Formula	Space group	Case	experiment	Method	Average volume per atom [A^3/atom]
CaZr2Ir2	I4/mmm	+1.5% biaxial strain in the (001) plane	-	mBEEF	22.3
RuAsSe	P21/c	-	-	GGA-PBEsol	17.3
Ba4Co2Ag2CN	I4/mmm, tetragonal	-	-	TM	23.7
RhNiZn2	I4/mmm, tetragonal	-	-	GGA-PBEsol	12.4
CoPt3Al4	R3, rhombohedral	external pressure of 6 GPa	-	GGA-PBEsol	13.4
NbWMo2	P4/mmm, tetragonal	-	-	HSE	16.0
ZrNbV4	F-43m, cubic	-	-	rVV10	16.1
YNiCuSi2	I-4m2, tetragonal	-	-	TM	14.9
KNaCd2Bi2	P4mm, tetragonal	-	-	B3LYP	34.0
alpha-As2Te3	-	[001] axis strained uniaxially by -4.5%	unstrained As2Te3 (C2/m): volume 28.47 Å³/atom (diffraction)	HSE06+D3(BJ)	25.9
TiAgF6	P-1, triclinic	+0.5% isotropic strain within the (001) plane	unstrained TiAgF6 (P-1): volume 14.10 Å³/atom (diffraction)	HSE	15.8
ZrAl2Ga	I4/mmm	-	-	r²SCAN	17.4
CdHgZn4S2Te4	C222	-	-	DFT-LDA	26.1
Mg2CdSc6In3	C2/m	-	-	GGA-PBEsol	21.7
SrIrIn2	Cmcm	-	-	r²SCAN	24.3
Mo2Si	P-31m, trigonal	-	-	GGA-PBEsol	17.3